First-principles data

[SevenNet-l3i5 (machine-learned potential)] SrPtSiGe2 (space group #42): mean atomic volume = 20.3 Å3/atom
[r²SCAN] ordered Rb0.5K0.5CuSe (space group #164): mean atomic volume = 25.1 Å3/atom
[r²SCAN] Cr2FeAl (space group #47) (remark: doubtful: it relaxed to a cell whose proportions differ from the given one's by over 8%): mean atomic volume = 13.0 Å3/atom
[TM] LaCuTe2 (space group #113): mean atomic volume = 31.4 Å3/atom
[MS1] In4GeSb2Te (space group I-42m): mean atomic volume = 34.0 Å3/atom
[r²SCAN+SOC] Ti6InSb2 (space group #189): mean atomic volume = 19.0 Å3/atom
[BLYP] Ti2InS (space group #160): mean atomic volume = 18.9 Å3/atom
[MACE-MPA-0 (machine-learned potential)] CdZn3O4 (space group P-4m2), +0.5% uniaxial strain along [001]: mean atomic volume = 13.5 Å3/atom
[PBEsol] TiPd3 (space group I4/mmm): mean atomic volume = 14.5 Å3/atom [expt.: TiPd3 (Pm-3m): volume 13.94 Å³/atom (diffraction)]
[HSE06] Ta3P5 (space group #63): mean atomic volume = 18.5 Å3/atom
[HSE06] SrSnP2O8 (space group #147): mean atomic volume = 13.1 Å3/atom [expt.: SrSnP2O8 (C2/c): volume 13.23 Å³/atom (293 K, diffraction)]
[r²SCAN] BaSrCrTaO6 (space group #216), at p = 2 GPa (remark: not the ground state): mean atomic volume = 12.5 Å3/atom
[LDA] Cs2SrPb2Se4 (space group #12): mean atomic volume = 33.7 Å3/atom
[AM05] TaNiSi (space group #216), at p = 10 GPa: mean atomic volume = 14.1 Å3/atom
[MACE-MPA-0 (machine-learned potential)] Sr2Cu2CoO2S2 (space group #139) (remark: doubtful: it relaxed to a cell whose proportions differ from the given one's by over 8%): mean atomic volume = 16.0 Å3/atom [expt.: volume 15.68 Å³/atom (diffraction)]
[PBEsol] TlAsTe2 (space group #160): mean atomic volume = 29.6 Å3/atom
[PBEsol] Ti3AgN2 (space group P63/mmc): mean atomic volume = 12.0 Å3/atom
[r²SCAN+D4] ordered Cd0.2Zn0.8Se0.2Te0.8 (space group #160): mean atomic volume = 28.3 Å3/atom
[LDA] AgCNS (space group #160), under uniaxial strain of +1% in the [1-100] direction: mean atomic volume = 20.5 Å3/atom [expt.: unstrained AgCNS (C2/c): volume 17.71 Å³/atom (diffraction)]
[HSE06] YSc2InP (space group #123): mean atomic volume = 25.0 Å3/atom
[AM05] GeS2 (space group #122), (110)-plane biaxial strain: +2.4%: mean atomic volume = 25.5 Å3/atom [expt.: unstrained GeS2 (I-42d): volume 22.88 Å³/atom (diffraction)]
[OFR2] RuPb2 (space group #140), at p = 6 GPa: mean atomic volume = 20.4 Å3/atom
[PBEsol] ordered Zr0.5Ti0.5TaSi (space group #99): mean atomic volume = 17.0 Å3/atom
[optB88-vdW] SrO2 (space group Immm): mean atomic volume = 15.6 Å3/atom [expt.: SrO2 (I4/mmm): volume 13.76 Å³/atom (diffraction)]
[AM05] MgTe (space group F-43m): mean atomic volume = 33.9 Å3/atom [expt.: MgTe (P63mc): volume 33.00 Å³/atom (diffraction)]
[HSE06] CaIrCuSi2 (space group #119): mean atomic volume = 16.5 Å3/atom
[vdW-DF-cx] Ca3CoC4 (space group #12): mean atomic volume = 14.9 Å3/atom
[HSE06] LiY2Ag (space group #123): mean atomic volume = 24.9 Å3/atom
[PET-MAD-S 1.6 (machine-learned potential)] Ta2ZnAl (space group #38), (001)-plane biaxial strain: +1%: mean atomic volume = 16.3 Å3/atom
[GAM] ordered Sc0.25In0.25Al0.5N (space group #160), (0001)-plane biaxial strain: +1%: mean atomic volume = 10.6 Å3/atom
[LDA] ordered Ge0.5Si0.5C (space group #160), at p = 5 GPa: mean atomic volume = 11.1 Å3/atom
[r²SCAN] MoCu3 (space group #59): mean atomic volume = 12.6 Å3/atom